formula; symmetry; method; elastic stiffness coefficient c44 [GPa]; isotropic Poisson ratio (VRH); polycrystalline longitudinal sound velocity [km s⁻¹]; polycrystalline shear wave velocity [km s⁻¹]; θ_D from elastic constants [K]; observed
AgInTe2; I-42d; DFT (r2SCAN); 19.89; 0.347; 3.222; 1.558; 160.8; longitudinal speed of sound = 3.159 km/s (diamond-like, ceramic, ultrasonic resonance interference), transverse speed of sound = 1.5 km/s (at room temperature, by ultrasonic pulse-echo, on a polycrystal), Debye temperature = 155.9 K (extrapolated to 0 K)